compound & space group & functional & formation energy per atom [eV per atom] & measured \\
\hline
Mg3MoN4 & P-1 & PBEsol & -0.82 & - \\
WPtCl$_{6}$ & P2/m & r²SCAN+rVV10 & -0.82 & - \\
W$_{2}$Nb$_{2}$Cr$_{5}$O$_{18}$ & P4$_{2}$nm & r²SCAN+U & -2.49 & - \\
La$_{2}$O$_{3}$ & I$\bar{4}$3d & r2SCAN & -3.33 & La2O3 (P-3m1): formation enthalpy = -1792 kJ/mol, or -3.714 eV/atom (powder, 298.15 K, assessed combustion and solution calorimetry) \\
TiPb$_{2}$O$_{5}$ & Pc & r²SCAN+rVV10 & -1.97 & - \\
Ti$_{2}$SrH$_{6}$ & P6$_{3}$/mmc & r2SCAN & -0.51 & - \\
Mn$_{4}$MgGe$_{3}$ & P4/nmm & r2SCAN & -0.16 & - \\
Ruddlesden-Popper Mo$_{2}$Sr$_{3}$O$_{7}$ & I4/mmm & r2SCAN & -2.70 & - \\
Ga$_{3}$Se$_{4}$ & Pnnm & r²SCAN+rVV10 & -0.67 & - \\
Bi$_{2}$VLu & P$\bar{3}$m1 & r²SCAN+rVV10 & -0.44 & - \\
Sc$_{2}$NiSbO$_{6}$ & P$\bar{1}$ & r²SCAN+U+rVV10 & -2.58 & - \\
Ag5Au3Si2 & P21/m & r2SCAN & -0.02 & - \\
TiCr$_{2}$O$_{6}$ & P4$_{2}$/mnm & r²SCAN+U & -2.43 & - \\
Au$_{3}$YP$_{2}$ & Cm & r²SCAN+rVV10 & -0.54 & - \\
VCoAu & P4/nmm & PBEsol & -0.08 & - \\
RuFe$_{3}$Sc$_{2}$ & P6$_{3}$/mmc & PBEsol & -0.31 & - \\
MoFeSi & Cmcm & r2SCAN & -0.33 & - \\
Sn$_{2}$Ga$_{2}$O$_{5}$ & Pnma & r²SCAN+rVV10 & -1.55 & - \\
TaAlLa$_{2}$O$_{4}$N$_{2}$ & I4/mmm & HSE06 & -2.63 & - \\
TcTiO$_{4}$ & P$\bar{4}$2$_{1}$m & r²SCAN+U & -2.53 & - \\
Ba2NiThO6 & C2/m & r2SCAN & -2.75 & - \\
BiRuO3(OH)2 & Cc & r2SCAN & -1.08 & - \\
CaPb(CO3)2 & P21/c & r2SCAN & -1.96 & - \\
Al$_{2}$NiFe$_{2}$Mn & Amm2 & PBEsol & -0.21 & - \\
Al$_{15}$CrC$_{12}$ & R3m & PBEsol & -0.01 & - \\
Ti$_{2}$BiO$_{6}$ & P$\bar{1}$ & r²SCAN+rVV10 & -2.64 & - \\
BiMo$_{3}$ & P$\bar{3}$m1 & r²SCAN+rVV10 & 0.04 & - \\
Mn7W2N9 & P21 & r2SCAN & -0.59 & - \\
InGaS & P3m1 & r²SCAN+rVV10 & -0.39 & - \\
NiFeY$_{2}$ & I4$_{1}$md & r2SCAN & -0.11 & - \\
RbBC$_{8}$ & P$\bar{6}$2m & r2SCAN & -0.10 & - \\
CuBa$_{2}$Te$_{3}$ & Cmcm & r2SCAN & -1.40 & - \\